DFT results

AgBP₂S₆, ultrathin sheet, biaxial strain ε∥ = +0.75% by MACE-MPA-0 (machine-learned potential) => lowest optical phonon frequency at Γ (imaginary shown as negative) 24.79 1/cm
NiPd (space group P3̄m1), under biaxial strain of -3% in the (0001) plane, other dimensions fixed by MEAM (force field) => E(ε) − E(0) 38.67 meV per atom, mean biaxial stress (tension positive) -17.37 GPa
PtK₂H₄ (space group I4/mmm), -2.4% [100] uniaxial strain by PBEsol => atomic volume 17.6 Å³ per atom
PtNiGe2 (space group Pmc21), +3.6% biaxial strain in the (001) plane by PBE => atomic volume 15.8 Å³ per atom
VNbCrN₃ (space group P6̄2c) by PBE => mass per unit volume 6.488 g/cm3, avg. NN distance rNN 1.950 Å, length of lattice vector a 5.009 Å, unit-cell edge length c 5.604 Å
InS (space group R3m) by LDA => calculated electronic band gap 0.67 eV; vs observed: InS (Pnnm): band gap 1.9 eV (single crystal, 300 K, optical measurements)
BiBaLi (space group P6̄2m), +1% [0001] uniaxial strain by PBE+D3 (remark: without LO-TO splitting) => ω_max(Γ) 252 1/cm
Ni₃Co₃Ru₂ (space group P4̄m2), fixed Fe₂Co₃Ni₃ cell by MS2 => net spin moment 1.07 μB per atom